crystal; space group; case; expt.; functional; theoretical band gap [eV]
BaSr₂S₃; C2/c; -; -; DFT-HSE06; 3.32
wurtzite-stannite Cu₂CdGeS₄; -; +1% biaxial strain in the (010) plane, other dimensions held; unstrained Cu2CdGeS4 (orthorhombic wurtzite-like, Pmn21): band gap = 2.05 eV (quoted from earlier experiment); DFT-HSE06; 1.71
Ni₂AuAl; P4/mmm; -; -; MS1; 0.00
MnO; R-3m; -; MnO (manganosite, Fm-3m): band gap = 3.6 eV; LDA+U; 1.88
Ca₂Al₃Ga₅; Amm2; +2% biaxial strain in the (010) plane; -; DFT-PBEsol; 0.00
MoOBr₂; C2/m; +2.4% biaxial strain in the (100) plane; -; rev-vdW-DF2; 0.00
C₅H₅FIN; P2₁/m; at 4.5 GPa; -; HSE06+D3; 2.76
V4ZnC2As; P-6m2; +1.5% uniaxial strain along [11-20]; -; DFT-HSE06; 0.00